compound  space group  case  expt.  method  remark  result
As2Se3 (arsenic(III) selenide)  P-3m1  +2.4% (0001) biaxial strain  -  rev-vdW-DF2  -  frequency of the lowest Γ-point optical mode (negative values denote imaginary frequencies) 41.20 cm-1
Nb6Cu3Ag  Amm2  under biaxial strain of -2.25% in the (010) plane, other dimensions fixed  -  DFT-PBEsol  -  D(E) averaged from about 0.2 eV below to about 0.2 eV above EF 0.582 states/eV per atom; mean in-plane stress σ∥ (positive = tensile) -10.30 GPa
ordered Cd0.25Zn0.75Te0.25S0.75  Amm2  -  -  DFT-r2SCAN  -  calculated density 4.777 g/cc; mean nearest-neighbor separation 2.430 Å; length of lattice vector a 3.999 Å; b 8.134 Å; c 11.38 Å; mean nearest-neighbour (NN) distance of sulfur for a coordination number of 4 2.426 Å
L12 TaRh3  -  -  -  DFT-PBEsol  -  frequency of the lowest Γ-point optical mode (negative values denote imaginary frequencies) 130.7 cm-1
Zr3Pt6Fe2Co  C2/m  -  -  DFT-r2SCAN  -  polycrystalline longitudinal elastic wave velocity vl 4.734 km/s; S-wave velocity of the polycrystalline material 2.564 km/s; ΘD (elastic) 341.2 K
BaZn2Al2  P4/mmm  -  -  DFT-r2SCAN  -  calculated density 4.818 g/cc; mean nearest-neighbor separation 2.814 Å; length of lattice vector a 4.294 Å; c 6.020 Å; ⟨dNN⟩ (Ba site, 16-fold coordination) 3.521 Å
K2BaTa2O7  I4/mmm  at 8 gigapascals  -  DFT-HSE06  without LO-TO splitting  ω_max(Γ) 870 cm-1
Mg4LaZn  P4/mmm  -  -  MACE-MPA-0 (machine-learned potential)  -  elastic stiffness coefficient c44 32.21 GPa; Poisson's ratio νH in the Hill approximation 0.301; polycrystalline longitudinal elastic wave velocity vl 4.196 km/s; S-wave velocity of the polycrystalline material 2.240 km/s; ΘD (elastic) 257.8 K
Zr2CO  R-3m  +1% uniaxial strain along [0001], other dimensions held  -  DFT-PBEsol  -  D(E) averaged from about 0.2 eV below to about 0.2 eV above EF 0.299 states/eV per atom; average Fermi velocity 6.686 10⁵ m/s; intraband plasma frequency ωp (isotropic average) 5.909 eV; basal-plane Drude plasma energy ħω_p 6.715 eV; c-axis Drude plasma frequency 3.818 eV; directionally averaged resistivity–mean free path product 11.65 10⁻¹⁶ Ω m²
TaIr5  Cmmm  +1.5% (001) biaxial strain  -  DFT-PBEsol  -  mean atomic volume 14.7 Å³ per atom
CuAu-I Ga0.5Al0.5As  -  under biaxial strain of -2.25% in the (100) plane, other dimensions fixed  -  DFT-r2SCAN  -  mean nearest-neighbor separation 2.412 Å; smallest first-neighbour distance of arsenic 2.410 Å; d_max from As to its first coordination shell 2.430 Å
HfZrCTe  P-6m2  -  -  PET-OMAD-S (machine-learned potential)  without LO-TO splitting  ω_max(Γ) 529 cm-1
alpha-ZrSi  Pnma  -  -  OFR2  -  D(E) averaged from about 0.2 eV below to about 0.2 eV above EF 0.253 states/eV per atom
ordered GaSi0.75Ge0.25Te  Cm  -  -  optB86b-vdW  doubtful: it includes the strain energy of another functional's geometry  energy relative to the composition-weighted average of GaGeTe and GaSiTe in their R-3m forms 2.443 meV per atom
Sr2Al3Sn  R-3m  -  -  MACE-MPA-0 (machine-learned potential)  -  Voigt–Reuss–Hill shear modulus 28.76 GPa; VRH Young's modulus 71.01 GPa; elastic stiffness coefficient c11 87.85 GPa; elastic stiffness coefficient c12 24.59 GPa; elastic stiffness coefficient c13 27.96 GPa; elastic stiffness coefficient c33 66.87 GPa
TeS2  C2  +3.6% biaxial strain in the (100) plane, other dimensions held  -  HSE06+D3(BJ)  -  calculated Eg (direct) 1.911 eV
Ta2Pd3Ru3Si4  I4/mmm  -  -  DFT-HSE06  -  mean atomic volume 13.8 Å³ per atom
CuMnSb  P4/nmm  -  CuMnSb (cubic half-Heusler, F-43m): ordered moment = 3.9 μB (for Mn)  DFT-PBEsol  -  D(E) averaged from about 0.2 eV below to about 0.2 eV above EF 0.646 states/eV per atom; DOS spin polarization near EF 37.21 %; maximum site-projected spin moment 1.966 μ_B
Pb3Zn2Te5  C2/m  -  -  DFT-PBEsol  -  calculated density 7.995 g/cc; mean nearest-neighbor separation 2.884 Å; length of lattice vector a 14.32 Å; b 4.386 Å; c 10.75 Å; β (conventional cell) 121.2 deg
ordered In0.75Ga0.25Sb0.5As0.5  P3m1  -  -  DFT-PBEsol  -  mean atomic volume 29.9 Å³ per atom
NiB (nickel monoboride)  Cmcm  +2.25% shear deformation between [100] and [010]  -  DFT-r2SCAN  without LO-TO splitting  ω_max(Γ) 796 cm-1
Zr2SnS6  P-3m1  -  -  r2SCAN+rVV10  -  E_form -1.45 eV per atom
ordered SrTe0.25Se0.75  R-3m  -  -  DFT-HSE06  -  calculated Eg (direct) 3.171 eV
Pt5Al  P-62m  with the lattice vectors of Pt5In  -  DFT-HSE06  without LO-TO splitting  ω_max(Γ) 164 cm-1